{"compound": "hexagonal Y₃AgAl₃Ge₂", "space_group": "P-62m", "method": "r2SCAN+SOC", "density of states within about 0.2 eV of the Fermi level [states/eV per atom]": 0.414}
{"compound": "tetragonal BaRuN", "space_group": "P4₂/mmc", "method": "hybrid DFT (HSE06)", "remark": "doubtful: it includes the strain energy of another functional's geometry", "energy of formation [eV/atom]": -0.19}
{"compound": "hexagonal LuAlCO", "space_group": "P6₃mc", "method": "hybrid DFT (HSE06)", "calculated smallest direct gap [eV]": 3.362}
{"compound": "Al2Ga2TeSSe4", "space_group": "Pm", "method": "rVV10", "remark": "doubtful: the gap is so narrow that the bands may be inverted", "hole mass (harmonic mean over directions) [m_e]": 0.593}
{"compound": "tetragonal HfZrC₂", "space_group": "P4/mmm", "method": "PET-OMAD-S (machine-learned potential)", "volume [Å³/atom]": 12.5}
{"compound": "monoclinic Bi₃SbS₄Te₂", "space_group": "Pm", "method": "HSE06+D3(BJ)", "bulk modulus [GPa]": 41}
{"compound": "CrAg5", "space_group": "Cmmm", "method": "AM05", "remark": "doubtful: it includes the strain energy of another functional's geometry", "energy of formation [eV/atom]": 0.22}
{"compound": "monoclinic Sn₂ZnN", "space_group": "C2/m", "method": "hybrid DFT (HSE06)", "calculated band gap [eV]": 0.00}
{"compound": "rhombohedral Mg₂SbN", "space_group": "R-3m", "system": "on the lattice of Mg2BiN", "method": "HSE12+SOC", "calculated band gap [eV]": 0.00}
{"compound": "rhombohedral Sr₂Pd₃Ge", "space_group": "R-3m", "method": "HSEsol", "volume [Å³/atom]": 19.8}
{"compound": "orthorhombic TaV₂W₃", "space_group": "Amm2", "system": "on the lattice of TaNb2W3", "method": "WC", "density of states within about 0.2 eV of the Fermi level [states/eV per atom]": 0.965}
{"compound": "orthorhombic Ti₆W₃Ni₂Pd", "space_group": "Immm", "method": "HSEsol", "calculated band gap [eV]": 0.00}
{"compound": "monoclinic ScBrI₂", "space_group": "Cm", "method": "RS-DDH", "calculated band gap [eV]": 4.65}
{"compound": "cubic CaTiF₆", "space_group": "Fm-3m", "system": "-1% uniaxial strain along [110]", "method": "DFT (r2SCAN)", "density [g/cm³]": 2.401, "mean distance to the nearest neighbour [Å]": 1.917, "shortest distance from F to its first shell of neighbours [Å]": 1.869, "longest distance from F to its first shell of neighbours [Å]": 1.870, "mean transverse strain [%]": 0.409}
{"compound": "Hg2STe", "space_group": "P-4m2", "system": "+2% biaxial strain in the (001) plane", "method": "DFT (r2SCAN)", "strain normal to the (001) plane [%]": -3.008}
{"compound": "cubic TaMn₄Ru", "space_group": "F-43m", "method": "hybrid DFT (HSE06)", "density of states within about 0.2 eV of the Fermi level [states/eV per atom]": 0.465}
{"compound": "Si2CN4", "space_group": "Aea2", "system": "+1% biaxial strain in the (001) plane", "method": "SCAN0", "calculated smallest direct gap [eV]": 6.909}
{"compound": "rhombohedral MgB₂SiO₆", "space_group": "R-3", "method": "DFT (r2SCAN)", "remark": "without LO-TO splitting", "top optical phonon [cm-1]": 1253}
{"compound": "half-Heusler TiPtGe", "space_group": "F-43m", "system": "at 12 GPa", "method": "hybrid DFT (HSE06)", "calculated band gap [eV]": 1.74}
{"compound": "orthorhombic TaWMo₂As₄", "space_group": "Amm2", "method": "DFT (r2SCAN)", "phonon-limited resistivity at 300 K [μΩ cm]": 25.0}
{"compound": "orthorhombic W₆MoRh", "space_group": "Cmmm", "method": "PET-MAD-S 1.6 (machine-learned potential)", "energy of formation [eV/atom]": 0.05}
{"compound": "tetragonal TiNiSi₂", "space_group": "P4/nmm", "method": "WC", "density of states within about 0.2 eV of the Fermi level [states/eV per atom]": 0.722}
{"compound": "LuC3O6H3", "space_group": "R3m", "method": "DFT (r2SCAN)", "static permittivity": 7.6}
{"compound": "tetragonal YHfZr₂", "space_group": "P4/mmm", "method": "DFT-PBEsol", "bulk modulus [GPa]": 81}
{"compound": "Sn2O3", "space_group": "P21/c", "system": "on the lattice of Pb2O3", "method": "DFT (r2SCAN)", "lowest optical phonon at the zone centre (negative if imaginary) [cm⁻¹]": 61.34, "mean electronic relative permittivity": 5.556, "long-wavelength refractive index (mean over directions)": 2.357}
{"compound": "cinnabar-type HgSe", "system": "+3% biaxial strain in the (11-20) plane", "method": "rVV10", "volume [Å³/atom]": 28.6, "measured": "unstrained HgSe (F-43m): volume 28.15 Å³/atom (diffraction)"}
{"compound": "trigonal K₂AlF₆", "space_group": "P-3m1", "method": "WC", "density of states within about 0.2 eV of the Fermi level [states/eV per atom]": 1.417, "shear modulus (Hill average) [GPa]": 13.90, "Young's modulus (Hill average) [GPa]": 36.45, "elastic constant C11 [GPa]": 62.07, "elastic constant C12 [GPa]": 24.99, "elastic constant C13 [GPa]": 22.73}
{"compound": "orthorhombic La₂Co₄SbAs₃", "space_group": "Amm2", "method": "r2SCAN+rVV10", "energy of formation [eV/atom]": -0.71}
{"compound": "TiZn", "space_group": "P4/mmm", "method": "DFT-PBEsol", "calculated band gap [eV]": 0.00}
{"compound": "rhombohedral Cd₅S₄Se", "space_group": "R3m", "method": "DFT-PBEsol", "lowest optical phonon at the zone centre (negative if imaginary) [cm⁻¹]": 26.40}
{"compound": "AgBTe2", "space_group": "I-42d", "method": "hybrid DFT (HSE06)", "calculated band gap [eV]": 1.90}
{"compound": "orthorhombic La₃Zn₂Sn₂", "space_group": "Immm", "method": "DFT-PBEsol", "bulk modulus [GPa]": 59}